According to DFT (PBEsol), TiO2 (Pnma) (+2.25% shear deformation between [100] and [001]) (remark: without LO-TO splitting) has a top zone-centre optical mode of 1003 cm^-1. When unstrained TiO2 (rutile, P42/mnm) is measured, the highest zone-centre phonon is 826 cm⁻¹ (single crystal, B2g mode).

At the DFT (PBE) level, NbTiSi4 (Amm2) shows a mean density of states in a window of roughly ±0.2 eV centred on E_F of 0.441 states/eV per atom.

According to DFT (PBE), AgRbBr2 (P-3m1) has a volume of 32 Å³ per atom.

According to PET-OMat-S (machine-learned potential), Ni9PtFeMn (P3m1) has a volume of 12 Å³ per atom.

According to revPBE+D3(BJ), sphalerite ZnTe has a volume of 28 Å³ per atom. When it is measured, the volume is 28.22 Å³/atom (diffraction).

At the EAM (force field) level, NiPtCoFe (Pmmm) shows a modulus of rigidity (Hill average) of 51.72 GPa and a polycrystalline Young's modulus (Hill) of 142.0 GPa.

According to r2SCAN meta-GGA, Cd3Mg3S5Se (P3m1) has a volume of 25 Å³ per atom.

At the PBE+D3 level, rhombohedral Al4C3 (R-3m) (-0.8% biaxial strain in the (0001) plane) shows a hole eff. mass (directional harmonic avg.) of 0.796 m_e, an energy relative to the unstrained structure of 2.027 meV atom⁻¹ and a ⟨σ_∥⟩ (tension positive) of -3.638 GPa.

According to SCAN, Co8Mo3Ti (P-4m2) ((001)-plane biaxial strain: +2%) has a mean density of states in a window of roughly ±0.4 eV centred on E_F of 1.110 states/eV per atom, a spin polarization P close to the Fermi level of -17.85 % and a largest atomic spin magnetic moment of 1.675 Bohr magnetons.

According to DFT (PBE), gamma-TiCu (P4/nmm) has a volume of 14 Å³ per atom. When it is measured, the volume is 14.22 Å³/atom (diffraction).

According to MACE-MPA-0 (machine-learned potential), ordered GeS0.25Se0.25Te0.5 (C2/m) (remark: without LO-TO splitting) has a top zone-centre optical mode of 172 cm^-1.

According to BLYP, VHfSiGe (Pmm2) (cell parameters taken from TiVSiGe) has a mean density of states in a window of roughly ±0.2 eV centred on E_F of 0.734 states/eV per atom.

According to DFT (PBEsol), LuScSi2O7 (C2) has a theoretical VBM–CBM gap of 4.8 eV.

According to rigid-ion Morse (force field), ordered Ba0.5Sr0.5ZrO3 (Amm2) ((010)-plane biaxial strain: +1.5%) (remark: doubtful) has a volume of 15 Å³ per atom.

According to PET-OMat-S (machine-learned potential), IrLaSi3 (I4mm) ((001)-plane biaxial strain: -1%) has an energy relative to the unstrained structure of 2.339 meV atom⁻¹ and a ⟨σ_∥⟩ (tension positive) of -2.132 GPa.

According to DFT-LDA, NiFeB2 (Pmn2_1) (uniaxial [100] strain of -1.5%) has a mean density of states in a window of roughly ±0.2 eV centred on E_F of 0.509 states/eV per atom.

According to PBE+D3(BJ), Sn3ZnO4 (P4mm) has a density ρ of 5.860 g/cm³, a ⟨d_NN⟩ of 2.157 Å, a lattice parameter along the a axis of 3.871 Å, a lattice constant c of 9.181 Å and a Zn-site bond length averaged over the 4 nearest neighbours of 2.008 Å.

According to GFN1-xTB (tight binding), β-Sn ((001)-plane biaxial strain: +1%) has a volume of 23 Å³ per atom. Measurements on unstrained Sn (I41/amd) find a volume of 27.05 Å³/atom (diffraction).

At the r²SCAN+D4 level, CsCl-type HgLa ((001)-plane biaxial strain: +3%) (remark: doubtful) shows an energy relative to the unstrained structure of 6.359 meV atom⁻¹.

At the DFT (PBEsol) level, tetrataenite (FeNi) (input structure in space group P4/mmm) shows a net magnetic moment μ of 1.6 μ_B/atom. Experiment gives Fe0.5Ni0.5 (alloy, Fm-3m) a saturation moment per atom of 1.56 μB (single crystal, 300 K, disordered, volume magnetization).

According to DFT (PBEsol), LiF (Fm-3m) ([001] axis strained by +1.6%, remaining dimensions unchanged) has a theoretical VBM–CBM gap of 9.0 eV. As measured, unstrained LiF (Fm-3m) has a band gap of 14.2 eV.

At the rVV10 level, SnWS3Te (P2_1/m) shows a volume of 24 Å³ per atom.

At the PBE+D3(BJ) level, SrB6 (Pm-3m) shows a volume of 10 Å³ per atom.

At the HSE06+D3(BJ) level, an isolated sheet of LiSbSe2 (strained +1% along both in-plane axes) (remark: doubtful: the step to a band edge, which was taken from another method's bands, may not hold here) shows an electron affinity (EA) of 4.6 eV.

According to PET-OMat-S (machine-learned potential), HfSi4C5 (R3m) (remark: without LO-TO splitting) has a top zone-centre optical mode of 933 cm^-1.

At the DFT (PBE) level, GeO2 (I-4m2) shows a volume of 18 Å³ per atom. Experiment gives GeO2 (P42/mnm) a volume of 9.23 Å³/atom (diffraction).

According to WC, PbHgSSe (P4/mmm) has a theoretical VBM–CBM gap of 0.0 eV.

At the MACE-MPA-0 (machine-learned potential) level, TaAgO3 (Cmcm) (remark: doubtful: it relaxed to a cell whose proportions differ from the given one's by over 8%) shows a formation energy from the elements of -2.1 eV/atom.

According to SevenNet-0 (machine-learned potential), α-Zr (remark: without LO-TO splitting) has a top zone-centre optical mode of 100 cm^-1.

According to r²SCAN+rVV10, CdPbSe2 (P-6m2) has a density ρ of 5.741 g/cm³, a ⟨d_NN⟩ of 2.695 Å, a lattice parameter along the a axis of 4.285 Å, a lattice constant c of 17.37 Å and a Cd-site bond length averaged over the 3 nearest neighbours of 2.549 Å.

According to PBE+D3(BJ), ordered W0.75Mo0.25Se2 (Pmm2) (+1.5% biaxial strain parallel to (010), zero out-of-plane strain) has a hole eff. mass (directional harmonic avg.) of 0.807 m_e, an energy relative to the unstrained structure of 5.967 meV atom⁻¹ and a ⟨σ_∥⟩ (tension positive) of 3.325 GPa.

At the DFT (PBEsol) level, an isolated sheet of ordered GaSe0.75S0.25 (strained +1% along both in-plane axes) shows an electron affinity (EA) of 4.0 eV.